Simulation summary

* CdCu<sub>2</sub>GeSe<sub>2</sub>S<sub>2</sub> (Pmn2<sub>1</sub>): HSE06 with spin-orbit coupling minimum direct gap minus fundamental gap from HSE06 with spin-orbit coupling 0.00 eV, spin–orbit lowering of the HSE06 gap E<sub>g</sub> 0.02 eV
* Cu<sub>2</sub>SrO<sub>2</sub> (I4<sub>1</sub>/amd), neutral Sr vacancy (V<sub>Sr</sub>), Sr-rich: r²SCAN ΔE<sub>f</sub> 5.50 eV
* Ni<sub>2</sub>Sr<sub>2</sub>Si (R-3m): r2SCAN+rVV10 cell volume per atom 25.1 Å^3/atom
* CdCa<sub>2</sub>O<sub>3</sub> (Cmcm): the study of doping limits (r2SCAN, against HSE06's band edges) E<sub>C</sub> − E<sub>F</sub> at the n-type doping limit -0.44 eV, p-type doping limit above the VBM 0.11 eV
* V<sub>2</sub>O<sub>5</sub>H<sub>2</sub> (C2/m): HSE calculated smallest direct band-gap energy E<sub>g</sub>,dir 2.54 eV
* SnPd<sub>2</sub>Sr<sub>2</sub> (C2/c): r2SCAN+rVV10 formation energy with respect to competing phases 24 meV/atom, total DOS at the Fermi energy 0.65 per eV per atom
* VTi<sub>5</sub>C<sub>3</sub> (C2/m): r²SCAN theoretical density 4.71 g/cm³, formation energy with respect to competing phases 80 meV/atom, crystal binding energy relative to isolated atoms 6.33 eV atom⁻¹, total DOS at the Fermi energy 0.75 per eV per atom
* ordered W<sub>0.5</sub>Mo<sub>0.5</sub>(010) slab (Cmmm): r²SCAN work function Φ 4.71 eV
* AlSm3O6 (No. 148): r2SCAN (on a learned potential's structures, which DFT didn't relax again where its forces were small, with any size correction from that potential's own relaxations) E<sub>m</sub> (Cu_i, lowest-barrier path) 1.513 eV
* kesterite SnZnCuAgSe<sub>4</sub>(213) slab: r²SCAN (remark: may be polar) γ<sub>surf</sub> 0.43 J/m^2
* Zn<sub>16</sub>Cu<sub>7</sub>Zr<sub>6</sub>(111) slab (Fm-3m): r²SCAN (remark: on the ZrZn side of (111), with the saddle 0.56 eV below the gas) dissociative adsorption barrier of gas-phase NH<sub>3</sub> (r2SCAN) 0.00 eV
* C-type yttria: r²SCAN depth of the hole polaron level 1.51 eV, STH binding energy 0.51 eV, O-centered hole polaron level depth 1.51 eV
* BaCaTi2O6 (Amm2, no. 38): HSE calculated bandgap energy 3.62 eV
* scandia (Sc<sub>2</sub>O<sub>3</sub>) (R-3c): r²SCAN (remark: without LO-TO splitting) highest-frequency Γ mode without LO–TO splitting 649 cm⁻¹ [lab value: Sc2O3 (Ia-3): highest zone-centre phonon 669 cm⁻¹ (powder, Raman)]
* Ti3CBi (Cmcm), (010) surface: r2SCAN+rVV10 γ<sub>surf</sub> 1.32 J/m^2
* AlHg<sub>2</sub>CuTe<sub>4</sub> (I-42m): r2SCAN+rVV10 magnetic moment per atom 0.00 μB/atom